Simulation summary

Formula, Symmetry, System, Functional, Remark, Result, observed
SiGeS2, Cm, -, PBEsol+D3(BJ), -, calculated electronic band gap 0.0 eV, -
RhAgP2O8, "P-1, #2", "neutral antisite silver on the phosphorus sublattice, supercell size: 36 atoms", r²SCAN, -, average outward movement of the atoms coordinating the defect site 0.325 Å; largest displacement magnitude among host-lattice atoms 0.915 Å, -
ZrWMoN2, Cc, "(010) surface, 5.2 Å film", PET-MAD-S 1.6 (machine-learned potential), -, surface energy γ 2.5 J/m^2, -
iron monoaluminide, "Imma, #74", -, r²SCAN+rVV10, -, calculated electronic band gap 0.0 eV, "FeAl (Pm-3m): band gap 0 eV (metallic, no gap)"
scheelite-type LuVO4, I41/a, "Ge substituting for O, 1 in 16", PBEsol, -, calculated maximum bandgap in the neighbourhood of the Fermi energy 1.582 eV; calculated E_LUMO − E_HOMO 0.000 eV, undoped LuVO4 (I41/amd): band gap 3.8 eV (single crystal)
Y5Co2Si, "Fmmm, #69", "calcium atom occupying an yttrium lattice site (5-fold site), 1 in every 20 substituted", optB88-vdW, doubtful: it includes the strain energy of another functional's geometry, substitutional energy 0.5 eV, -
Nb2Cu, -, "(001) thin film, thickness ≈ 9 Å, V substituted for the outermost Nb", HSE06, -, calculated electronic band gap 0.0 eV, -
MgNbRuAl, "F-43m, #216", "neutral antisite aluminum on the niobium sublattice, supercell size: 32 atoms", PBEsol, doubtful, net μ_spin per cell 0.252 Bohr magnetons; largest atomic spin magnetic moment 0.016 Bohr magnetons, -
Hf6ZrN7, "C2/m, #12", "neutral interstitial hydrogen, supercell size: 42 atoms", TM, -, DOS near EF (about ±0.4 eV) 0.300 states/eV per atom, -
Mg2NbN3, C2/c, -, HSE06, -, calculated electronic band gap 2.3 eV, -
Ta2Mn3Ge, "R-3m, #166", "neutral manganese vacancy, supercell size: 24 atoms, reference: pure elements", PBEsol, -, E_f 2.5 eV, -
Ti3VRu2Si4, "Amm2, #38", -, PBEsol, -, net spin moment 0.0 μB per atom, -
BaSrSn2Se4, "P2/m, #10", "germanium atom occupying a tin lattice site (site 1 of 2), 1 in every 8 substituted", PET-OMat-S (machine-learned potential), -, substitutional energy 0.6 eV, -
In4Al19GeAs4Sb20, "P3m1, #156", -, PBEsol+D3, "doubtful: the moment doesn't fit the electron count, so bands are partly filled on this k-mesh", calculated E_LUMO − E_HOMO 0.000 eV, -
AgHg2I5, "P1, #1", "neutral antisite mercury on the iodine sublattice (site 4 of 5), supercell size: 32 atoms, reference: pure elements", PBEsol, doubtful, E_f 1.4 eV, -
Zr3Sn, -, "(001) thin film, thickness ≈ 10 Å, Pb substituted for the outermost Sn", MGGAC, -, DOS near EF (about ±0.2 eV) 1.059 states/eV per atom, -